Calculated properties

Calculations on CuS2C2O6F6 in P-1 (-1% uniaxial strain parallel to [010]) with HSE06+D3(BJ) yield a maximum local spin moment of 0.815 μB.
Calculations on iron monosilicide in P6_3/mmc (relaxed from the NiAs structure type) with PBEsol (remark: doubtful) yield a maximum local spin moment of 0.343 μB.
With HSE06, we obtain for cesium hexafluoromanganate(IV) in P-3m1 ((0001) in-plane biaxial strain of -1%) a maximum local spin moment of 2.883 μB.
Calculations on KNiRhCl6 in P-31c with PBEsol+SOC yield a maximum local spin moment of 1.411 μB, a max. abs. orbital moment on a single atom of 0.126 μB and an energy relative to the P312 ordering of -0.103 meV per atom.
With HSE06, we obtain for BaCaMnCoO5 in I4/mmm (+2% uniaxial strain along [001]) a maximum local spin moment of 3.516 μB.
With HSE06, we obtain for Zn7CuO8 in P4/mmm a maximum local spin moment of 0.780 μB.
With HSE06, we obtain for Na3CrH6 in C2/m (-0.5% biaxial strain in the (001) plane) a maximum local spin moment of 2.987 μB, a median optical transition energy of 7.796 eV, an elastic strain energy of 0.151 meV per atom and a ⟨σ∥⟩ (tension positive) of -0.325 GPa.
Calculations on FeGaI6 in Cm (at 2 GPa) with PBEsol0 yield a maximum local spin moment of 3.790 μB.
With HSE06, we obtain for Mn2IrO4 in Imma (Imma site ordering, fraction of unlike pairs = 46%) (remark: not the ground state) a maximum local spin moment of 4.412 μB.
Calculations on Fe4Co4PtNi in Amm2 (pressure: 15 GPa) with PBEsol yield a maximum local spin moment of 2.441 μB.
Calculations on Co2FeSi in Fm-3m ([001]–[110] shear strain: +1.8%) with PBEsol+SOC yield a maximum local spin moment of 2.667 μB and a max. abs. orbital moment on a single atom of 0.067 μB. Experimentally, unstrained Co2FeSi (L2_1 full Heusler, Fm-3m) has an ordered moment of 2.6 μB (for Fe, 300 K, XMCD at L2).
Calculations on Mg2NiO3 in Immm with HSE06 yield a maximum local spin moment of 1.682 μB.
With v2-sregTM, we obtain for Ti3CoS6 in R3 (R3 site ordering, fraction of unlike pairs = 55%) a maximum local spin moment of 1.775 μB.
With r2SCAN+D3(BJ), we obtain for TiVPtS6 in Cm a maximum local spin moment of 1.195 μB.
Calculations on AgNi2IO6 in R3 (-1% biaxial strain in the (0001) plane) with HISS (remark: not the ground state) yield a maximum local spin moment of 1.799 μB, an elastic strain energy of 2.099 meV per atom and a ⟨σ∥⟩ (tension positive) of -2.958 GPa.
With PBEsol, we obtain for NdNi4Cu in Cmmm a maximum local spin moment of 2.918 μB.